tetragonal zircon BiVO4 [I41/amd], +1.6% biaxial strain in the (100) plane / DD-r²SCANH / computed bandgap energy 4.32 eV
AcCd2BiO6 [R3] / DFT (PBEsol) / formation energy per atom -1.65 eV atom⁻¹
In2BSbAs2 [Imm2], -1% uniaxial strain along [100] / mBEEF / computed bandgap energy 0.00 eV
Ti8Si2C3N [Cm] / GFN1-xTB (tight binding) / volume 12.2 Å³ per atom
BaB2F8 [P-3m1], on the lattice of SrB2F8 / DD-r²SCANH / computed E_g (direct) 14.40 eV
BaCa2Ag2Ga2 [R-3m] / r2SCAN meta-GGA / DOS near E_F (about ±0.2 eV) 0.751 states/eV per atom
Ga6AsP5 [C222], -0.8% uniaxial strain along [010] / r2SCAN meta-GGA / a-axis length 5.498 Å / b 16.32 Å / c-axis length 5.499 Å / calculated density 4.364 g/cm³ / average nearest-neighbour interatomic distance 2.365 Å / shortest Ga nearest-neighbour distance 2.358 Å
WSi2 [Cmcm] / r2SCAN meta-GGA / formation energy per atom 0.00 eV atom⁻¹ [measured: WSi2 (I4/mmm): formation enthalpy = -91.8 kJ/mol]
ordered Sn0.5Si0.5C2P4 [P-43m] / PET-OMat-S (machine-learned potential) (remark: without LO-TO splitting) / highest optical phonon frequency at Γ 1313 cm-1
Tl4CsH5 [R-3m] / vdW-DF3-opt2 (remark: doubtful: it includes the strain energy of another functional's geometry) / formation energy per atom 0.29 eV atom⁻¹
LaCu2Ga2 [P4/nmm] / r²SCAN-L (remark: doubtful: it includes the strain energy of another functional's geometry) / formation energy per atom -0.46 eV atom⁻¹
Ru2Ta2C3 [C2/m], on the lattice of Cr2Ta2C3 / EV93 / computed bandgap energy 0.00 eV
UAsTe [I4/mmm] / HSE06 hybrid DFT / DOS near E_F (about ±0.2 eV) 0.442 states/eV per atom / spin polarisation of the electronic states near the Fermi level 69.46 % / maximum local spin moment 2.370 μ_B [measured: ordered moment = 1.59 μB (for U, at liquid helium temperature, by neutron diffraction)]
V2FeGaN [P4/mmm] / r2SCAN meta-GGA / volume 11.7 Å³ per atom
Nb4Ru2NiAl9 [P4mm] / vdW-DF-C09 / DOS near E_F (about ±0.4 eV) 0.686 states/eV per atom
cubic KTaO3, +2% biaxial strain in the (110) plane, other dimensions held / HSE06 hybrid DFT (remark: doubtful) / directionally averaged hole effective mass (harmonic mean) 1.442 m0
ordered HgS0.5Se0.25Te0.25 [P-4m2] / HSE06 hybrid DFT / computed bandgap energy 0.00 eV
4H-SnS2 [P63mc], at 4 GPa / rev-vdW-DF2 / median optical excitation energy 4.606 eV
C6H3Cl2NO2 [P21/m], at 6 GPa / PBEsol+D3 (remark: doubtful: the result may have an error that comes from the set-up or the analysis) / electron effective mass m* 2.50 m0
TaMoCo5Ni [P4/mmm] / DFT-LDA (remark: doubtful) / formation energy per atom -0.23 eV atom⁻¹
LaGe3 [P63/mmc] / DFT (PBEsol) / formation energy per atom -0.55 eV atom⁻¹
FePtZnCu [I-4m2] / DFT (PBEsol) / DOS near E_F (about ±0.2 eV) 0.390 states/eV per atom / average Fermi velocity 4.792 10⁵ m/s / spin polarisation of the electronic states near the Fermi level -17.32 % / maximum local spin moment 2.712 μ_B / K_MCA (> 0 for an easy axis) -4.371 MJ/m³ / m_L (most magnetic element) 0.090 μ_B
PbO2 [I4/m] / DFT (PBEsol) / electron effective mass m* 0.30 m0
GdCuSTe [R-3m], -1% uniaxial strain along [0001] / HSE06 hybrid DFT / maximum local spin moment 6.870 μ_B